First-principles data

Li2BiSbSe4 (P2/m) | DFT-HSE06 | mean atomic volume: 23.5 Å3/atom
SrCaMgAsP (Cmc2_1) | mBEEF | mean atomic volume: 26.0 Å3/atom
Y2ZrZn3 (C2/m) | DFT (LDA) | mean atomic volume: 19.4 Å3/atom
Rh5Ni (P4/mmm) | AM05 | mean atomic volume: 12.9 Å3/atom
AlSn3C3N (Pm) | DFT-HSE06 | mean atomic volume: 14.6 Å3/atom
TiAu2 (P4/nmm) | DFT-PBEsol | mean atomic volume: 16.7 Å3/atom; vs measured: TiAu2 (I4/mmm): volume = 16.74 Å³/atom (diffraction)
BaAgAl2 (R-3m) | DFT-r2SCAN | mean atomic volume: 27.1 Å3/atom
Hf3Ni6Zn2Ga (Immm) | MACE-MPA-0 (machine-learned potential) | mean atomic volume: 14.0 Å3/atom
Ga3P2As (C222) | DFT-r2SCAN | mean atomic volume: 21.0 Å3/atom
ZnSn2 (Fm-3m) | PET-OMat-S (machine-learned potential) | mean atomic volume: 25.8 Å3/atom
HfSc2Mn3Ge3 (Amm2) | HSE12s | mean atomic volume: 18.2 Å3/atom
Co2AlGe2 (P-3m1) | BLYP | mean atomic volume: 14.6 Å3/atom
Zn3SSeTe (Imm2) | DFT-HSE06 | mean atomic volume: 23.9 Å3/atom
SbNS2F6 (C2/m), pressurized to 3 GPa | HSE06+D3(BJ) | mean atomic volume: 14.8 Å3/atom
MgBeGe2P4 (I-4), -1.2% equibiaxial strain in (001) | rSCAN | mean atomic volume: 19.4 Å3/atom
Na2LaBiTe4 (P2/m) | OFR2 | mean atomic volume: 32.7 Å3/atom
ordered RbMgP0.5As0.5 (P4mm) | mBEEF | mean atomic volume: 27.9 Å3/atom
BaZrO3 (Cmmm) | DFT-r2SCAN | mean atomic volume: 15.3 Å3/atom; vs measured: BaZrO3 (Pm-3m): volume = 14.73 Å³/atom (diffraction)
Ta2CrIr (P4/mmm), -2.4% equibiaxial strain in (001) | DFT (LDA) | mean atomic volume: 14.5 Å3/atom
ScMo5 (C2/m) | WC | mean atomic volume: 16.0 Å3/atom
Zr2Sn (I4/mcm) | PET-MAD-S 1.6 (machine-learned potential) | mean atomic volume: 23.0 Å3/atom
ordered Si0.25Ge0.75O2 (P1) | MACE-MPA-0 (machine-learned potential) | mean atomic volume: 16.8 Å3/atom
CuAu2AsSe4 (I-42m) | DFT-r2SCAN | mean atomic volume: 24.2 Å3/atom
ordered Mg0.5Zn0.5O (P-3m1), pressurized to 10 GPa | DFT-PBEsol | mean atomic volume: 9.1 Å3/atom
VFe4Pd (F-43m) | r2SCAN+rVV10 (remark: doubtful) | mean atomic volume: 12.8 Å3/atom
Cs3As (Fm-3m) | DFT-HSE06 | mean atomic volume: 44.1 Å3/atom; vs measured: Cs3As (P63cm): volume = 46.77 Å³/atom (293 K, diffraction)
VRuPtAu (Pmmm), -1.5% equibiaxial strain in (100) | MACE-MPA-0 (machine-learned potential) | mean atomic volume: 14.8 Å3/atom
Ag6SbAsO8 (P23) | DFT-PBEsol | mean atomic volume: 14.6 Å3/atom
Sr2ZnGa3 (Pmm2) | DFT-r2SCAN | mean atomic volume: 25.7 Å3/atom
ordered CdS0.5Se0.25Te0.25 (P3m1) | revTPSS | mean atomic volume: 28.8 Å3/atom
Li2HfWO6 (R-3) | vdW-DF3-opt2 | mean atomic volume: 10.7 Å3/atom
NaAgGa2S2Te2 (C2) | DFT-r2SCAN | mean atomic volume: 26.3 Å3/atom